crystal  symmetry  system  method  result  lab value
Tl2Cu2SnS4  Ibam, #72  -  PBEsol  lattice constant a 5.212 Å; lattice constant b 11.31 Å; lattice constant c 13.36 Å; density 6.599 g/cm³; mean distance to the nearest neighbour 2.499 Å; shortest distance from S to its first shell of neighbours 2.274 Å  a = 5.379, b = 11.268, c = 13.413 Å (175 K, diffraction, on the paper's own axes)
quartz (silicon(IV) oxide)  P3_121, #152  +3% biaxial strain in the (11-20) plane, other dimensions held  LDA  energy relative to the unstrained cell 7.325 meV/atom; mean in-plane stress, positive in tension 3.094 GPa  -
BaAl2  Fd-3m  -  PBE  volume 25.9 Å³ per atom  -
BiSbSeTe2  -  sheet, +3% biaxial strain in its plane  PBEsol  hole mass (harmonic mean over directions) 0.553 m_e; energy relative to the unstrained cell 12.51 meV/atom; mean in-plane stress, positive in tension 2.173 N/m  -
Hf3S4Se2  -  two-dimensional structure, +1% uniaxial strain in its plane, at right angles to a shortest lattice vector, other dimensions held  SevenNet-0 (machine-learned potential)  energy relative to the unstrained cell 0.737 meV/atom; uniaxial stress, positive in tension 0.599 N/m  -
Si4C3Ge  Pm, #6  -2% biaxial strain in the (001) plane  PET-MAD-S 1.6 (machine-learned potential)  energy relative to the unstrained cell 11.88 meV/atom; mean in-plane stress, positive in tension -7.871 GPa  -
ordered Hf0.5Zr0.5O2  P-4m2, #115  -  r2SCAN  lowest optical phonon at the zone centre (negative if imaginary) 81.99 cm⁻¹  -
K5NaSe3  P-62m  -  PBEsol  electron effective mass 0.25 electron masses  -